Simulation summary

Task: estimate the PET-OMat-S+D3(BJ) (machine-learned potential) result for 2H-ScCuO2 [P63/mmc] ((10-10)-plane biaxial strain: +1.2%).
Answer: energy relative to the unstrained cell 3.661 meV/atom and mean in-plane stress, positive in tension 3.791 GPa

Q: What does DFT-PBE give for fcc nickel?
A: The density of states at the Fermi level is 1.679 states/eV per atom, the mean Fermi velocity is 2.941 10⁵ m/s, the spin polarisation near the Fermi level is -79.16 %, the shear modulus (Hill average) is 97.44 GPa, the Young's modulus (Hill average) is 251.3 GPa and the elastic constant C11 is 281.4 GPa.
In experiments on it, the shear modulus is 76 GPa (fcc), the Young's modulus is 206 GPa (fcc) and the C11 is 247 GPa (fcc).

Q: What does DFT-PBEsol give for a sheet of GeSe (+3% biaxial strain in its plane)?
A: The energy relative to the unstrained cell is 13.27 meV/atom and the mean in-plane stress, positive in tension is 1.730 N/m.

Task: estimate the PET-OMat-S (machine-learned potential) result for B4 magnesium monosulfide.
Answer: volume 23.1 Å³ per atom
Experimentally, MgS (Fm-3m) has a volume of 17.61 Å³/atom (diffraction).

Task: estimate the DFT-PBEsol result for Cd2Pb2S3Se [P3m1].
Answer: volume 29.6 Å³ per atom

Task: estimate the DFT-PBEsol result for cubic tin difluoride [Fm-3m] (remark: without LO-TO splitting).
Answer: highest zone-center phonon frequency 233 cm⁻¹

Task: estimate the HSE06@PBE result for monoclinic Ga8Se5S3 [Cm] (-3.6% biaxial (100) strain at constant perpendicular cell length).
Answer: calculated smallest direct gap 2.259 eV

Task: estimate the GFN1-xTB (tight binding) result for rhombohedral In4AlP5 [R3m] ((0001)-plane biaxial strain: -1%).
Answer: volume 25.1 Å³ per atom

Q: What does PET-MAD-S 1.6 (machine-learned potential) give for fluorite-type CoSi2 [Fm-3m] (-2.25% biaxial strain in the (110) plane)?
A: The lowest optical phonon at the zone centre (negative if imaginary) is 307.4 cm⁻¹.

Q: What does PBE+rVV10L give for rhombohedral TiCr3O6 [R3]?
A: The density of states at the Fermi level is 0.375 states/eV per atom, the spin polarisation near the Fermi level is -100 % and the largest spin moment on one atom is 2.637 μB.

Task: estimate the revPBE result for hexagonal PtAu [P-6m2] ((0001)-plane biaxial strain: +1.5%) (remark: doubtful).
Answer: density of states within about 0.2 eV of the Fermi level 0.577 states/eV per atom and energy relative to the unstrained cell 6.564 meV/atom

Task: estimate the DFT-r2SCAN result for trigonal ReMo3S5Te3 [P3m1].
Answer: density of states within about 0.4 eV of the Fermi level 0.248 states/eV per atom

Q: What does MACE-MPA-0 (machine-learned potential) give for Heusler MnPd2Sb [Fm-3m] (-0.8% [001] uniaxial strain)?
A: The volume is 17.0 Å³ per atom.
Experiment gives unstrained MnPd2Sb (Fm-3m) a volume of 16.48 Å³/atom (diffraction).

Q: What does DFT-PBEsol give for hexagonal SnGa [P63mc]?
A: The formation energy is 0.16 eV per atom.

Q: What does DFT-PBEsol give for wurtzite SiGe [P63mc] (remark: doubtful: it includes the strain energy of another functional's geometry)?
A: The energy relative to the P3m1 structure is 14.89 meV/atom.

Task: estimate the HSEsol result for rhombohedral GeSb2Se4 [R3m] (remark: doubtful: the step to a band edge, which was taken from another method's bands, may not hold here).
Answer: calculated band gap 0.16 eV

Task: estimate the DFT-PBEsol result for tetragonal strontium titanium trioxide [P4mm] (remark: doubtful).
Answer: birefringence (extraordinary less ordinary index) -0.030
Measurements on SrTiO3 (phase not stated) find a size of the birefringence of 0.0024 (single crystal, fully 18O-substituted, approximate low-temperature maximum, under 1.40 kV/cm along [110], rotating analyzer).

Q: What does LAK give for Ca2ZrTiO6 [Fm-3m]?
A: The volume is 12.9 Å³ per atom.

Q: What does DFT-PBE give for PdTeSe [P21/c] (+0.8% uniaxial strain along [001])?
A: The longest distance from Te to its first shell of neighbours is 2.832 Å and the mean transverse strain is -0.415 %.

Task: estimate the SevenNet-l3i5 (machine-learned potential) result for cubic Pb3SnO [Pm-3m].
Answer: elastic constant C11 93.54 GPa, elastic constant C12 52.01 GPa and elastic constant C44 -0.90 GPa

Task: estimate the DFT-PBE result for orthorhombic Al3PAs2 [Imm2] (-1% [100] uniaxial strain).
Answer: volume 22.5 Å³ per atom

Q: What does MACE-MPA-0 (machine-learned potential) give for orthorhombic Ti2Pt2GeSi [Pmn21] (remark: without LO-TO splitting)?
A: The highest zone-center phonon frequency is 363 cm⁻¹.

Q: What does DFT-PBE give for WZ aluminium arsenide ((0001)-plane biaxial strain: +1.5%)?
A: The volume is 24.1 Å³ per atom.
In the lab, unstrained AlAs (F-43m) shows a volume of 22.67 Å³/atom (diffraction).

Task: estimate the DFT (LDA) result for rhombohedral Ge2BiSbSe5 [R3m].
Answer: formation energy -0.22 eV per atom

Task: estimate the PBEsol+D3(BJ) result for rhombohedral Ga2TeSe [R3m] (under an applied pressure of 3 GPa).
Answer: lowest optical phonon at the zone centre (negative if imaginary) 48.87 cm⁻¹

Q: What does DFT-PBEsol give for La2YScO6 [P4/mmm] (at 3 GPa)?
A: The lattice constant a is 4.135 Å, the lattice constant c is 8.222 Å, the density is 5.995 g/cm³, the mean distance to the nearest neighbour is 2.199 Å and the mean distance from the Y site to its 6 nearest neighbours is 2.091 Å.

Q: What does DFT-PBEsol give for cubic CsHgF3 [Pm-3m] (at the lattice parameters of CsPbF3)?
A: The bulk modulus is 24 GPa.

Q: What does WC give for RuWO5 [Amm2] (+0.75% biaxial strain in the (100) plane) (remark: doubtful: it includes the strain energy of another functional's geometry)?
A: The energy relative to the unstrained cell is -0.010 meV/atom.

Task: estimate the SevenNet-l3i5 (machine-learned potential) result for orthorhombic Zr3Ti3In2C2 [Pmmm].
Answer: formation energy -0.60 eV per atom

Task: estimate the DFT-PBEsol result for tetragonal CdCoO2 [P-4m2] (+1% strain along [110], no Poisson relaxation).
Answer: net magnetic moment 0.00 μB per atom

Q: What does DFT-PBEsol give for rhombohedral Zr3Si3N8 [R3]?
A: The calculated smallest direct gap is 2.373 eV.

Task: estimate the DFT-PBE result for orthorhombic TaNb [Cmmm] ([010], [001] shear strain component = +0.75%).
Answer: density of states within about 0.2 eV of the Fermi level 1.435 states/eV per atom, mean Fermi velocity 5.234 10⁵ m/s, energy relative to the unstrained cell 0.169 meV/atom and shear stress 0.409 GPa